When CdPtF6 (R-3) is calculated with PET-OMat-S (machine-learned potential) (remark: without LO-TO splitting), the highest optical phonon frequency at Γ is 578 cm-1.

We ran PET-MAD-S 1.6 (machine-learned potential) on Ge2BiSbSe5 (Cm) (remark: without LO-TO splitting) and found that its highest optical phonon frequency at Γ is 204 cm-1.

We ran r²SCAN on CoZn (Pm-3m) (remark: without LO-TO splitting) and found that its highest optical phonon frequency at Γ is 268 cm-1.

We ran PBEsol on WC-type MoP (biaxial ε∥ = -1%, (11-20) plane) (remark: without LO-TO splitting) and found that its highest optical phonon frequency at Γ is 421 cm-1. In the lab, unstrained MoP (P-6m2) shows a highest zone-centre phonon of 409 cm⁻¹ (single crystal, Raman at room temperature).

When Zr2PdAg3In2 (P-4m2) is calculated with PBEsol (remark: without LO-TO splitting), the highest optical phonon frequency at Γ is 197 cm-1.

We ran PET-MAD-S 1.6+D3(BJ) (machine-learned potential) on Ga7P3AsSb3 (R3m) (remark: without LO-TO splitting) and found that its highest optical phonon frequency at Γ is 379 cm-1.

When Bi2GeO5 (Cmc21) (biaxial ε∥ = +0.75%, (100) plane) is calculated with PBEsol (remark: without LO-TO splitting), the highest optical phonon frequency at Γ is 800 cm-1.

We ran CHGNet 0.3.0 (machine-learned potential) on ordered PbSe0.5Te0.5 (R-3m) (biaxial ε∥ = +3%, (0001) plane) (remark: without LO-TO splitting) and found that its highest optical phonon frequency at Γ is 103 cm-1.

We ran HSE06 on LaCo3Pd2 (Cmmm) (remark: doubtful: the cells may be in different spin or electronic states, so their differences needn't come from the stated change; without LO-TO splitting) and found that its highest optical phonon frequency at Γ is 300 cm-1.

We ran r²SCAN+D3(BJ)-ATM on Al2Se5 (I4/m) (biaxial ε∥ = +1%, (001) plane) (remark: without LO-TO splitting) and found that its highest optical phonon frequency at Γ is 419 cm-1.

We ran PET-MAD-S 1.6+D3(BJ) (machine-learned potential) on alpha-As2Te3 (biaxial ε∥ = -2%, (001) plane) (remark: without LO-TO splitting) and found that its highest optical phonon frequency at Γ is 202 cm-1. In experiments on unstrained As2Te3 (alpha, monoclinic, C2/m), the highest zone-centre phonon is 200 cm⁻¹ (powder, 300 K, Raman spectroscopy).

We ran PBEsol on RaZrO3 (Pm-3m) (remark: without LO-TO splitting) and found that its highest optical phonon frequency at Γ is 458 cm-1.

We ran HSE06 on HfZnBi (I4/mmm) (on the lattice of TiZnBi) (remark: without LO-TO splitting) and found that its highest optical phonon frequency at Γ is 203 cm-1.

We ran PBEsol on SnCd3SSe3 (R3m) (1 GPa) (remark: without LO-TO splitting) and found that its highest optical phonon frequency at Γ is 218 cm-1.

When CdS (R3m) (biaxial ε∥ = +1.5%, (0001) plane) is calculated with PBEsol (remark: without LO-TO splitting), the highest optical phonon frequency at Γ is 289 cm-1. In the lab, CdS (F-43m) shows a highest zone-centre phonon of 246 cm⁻¹ (film, 4.1 nm, 100 K, in situ resonant Raman).

When HfPtNiZn (F-43m) is calculated with PBEsol (remark: without LO-TO splitting), the highest optical phonon frequency at Γ is 169 cm-1.

When Ti2Se (P63/mmc) is calculated with HSE06 (remark: without LO-TO splitting), the highest optical phonon frequency at Γ is 348 cm-1.

We ran HSE06 on YMoSi (P4/nmm) (remark: without LO-TO splitting) and found that its highest optical phonon frequency at Γ is 359 cm-1.

We ran LDA+SOC on Au2CdI4 (I-42m) (lattice fixed to that of Ag2CdI4) (remark: without LO-TO splitting) and found that its highest optical phonon frequency at Γ is 146 cm-1.

When In2HfBr6 (C2/m) is calculated with r²SCAN (remark: without LO-TO splitting), the highest optical phonon frequency at Γ is 203 cm-1.

When H (P63/mmc) (1 GPa) is calculated with HSE06+D3 (remark: without LO-TO splitting), the highest optical phonon frequency at Γ is 4396 cm-1.

When scheelite ScVO4 (+1.5% (001) biaxial strain, out-of-plane dimension fixed) is calculated with PBEsol (remark: without LO-TO splitting), the highest optical phonon frequency at Γ is 802 cm-1. Experiment gives unstrained ScVO4 (I41/a) a highest zone-centre phonon of 826.1 cm⁻¹ (powder, Raman).

We ran PBEsol on LiF (biaxial ε∥ = -1.6%, (110) plane) (remark: without LO-TO splitting) and found that its highest optical phonon frequency at Γ is 362 cm-1. As measured, unstrained LiF (Fm-3m) has a highest zone-centre phonon of 305.2 cm⁻¹.

When Al2GeO5 (Cmcm) is calculated with rigid-ion Morse (force field) (remark: doubtful: it relaxed to a cell whose proportions differ from the given one's by over 8%; without LO-TO splitting), the highest optical phonon frequency at Γ is 968 cm-1.

When full-Heusler MnCo2Ge (uniaxially strained by +0.8% along [111]) is calculated with PBEsol (remark: without LO-TO splitting), the highest optical phonon frequency at Γ is 278 cm-1.

When ordered Ga0.2Al0.8N (I4/m) is calculated with PET-OMAD-S (machine-learned potential) (remark: without LO-TO splitting), the highest optical phonon frequency at Γ is 688 cm-1.

When SrZn2F6 (C2/m) (+2.4% (001) biaxial strain, out-of-plane dimension fixed) is calculated with PBEsol (remark: without LO-TO splitting), the highest optical phonon frequency at Γ is 440 cm-1.

We ran LDA on MoSi2-type Ti2Pd (I4/mmm) (uniaxially strained by -0.75% along [100]) (remark: without LO-TO splitting) and found that its highest optical phonon frequency at Γ is 325 cm-1.

We ran HSE03 on Ir2MnAl (P4/mmm) (remark: without LO-TO splitting) and found that its highest optical phonon frequency at Γ is 376 cm-1.

When As2SSe2 (R-3m) (biaxial ε∥ = -3%, (0001) plane) is calculated with CHGNet 0.3.0+D3(BJ) (machine-learned potential) (remark: without LO-TO splitting), the highest optical phonon frequency at Γ is 264 cm-1.

When GeSbS3 (R3m) is calculated with r²SCAN+rVV10 (remark: without LO-TO splitting), the highest optical phonon frequency at Γ is 322 cm-1.

We ran r²SCAN on TaAs (I41md) (+4.5% shear deformation between [001] and [110]) (remark: without LO-TO splitting) and found that its highest optical phonon frequency at Γ is 262 cm-1. When TaAs (I41md) is measured, the highest zone-centre phonon is 261 cm⁻¹ (at room temperature, by polarised Raman scattering, on a single crystal).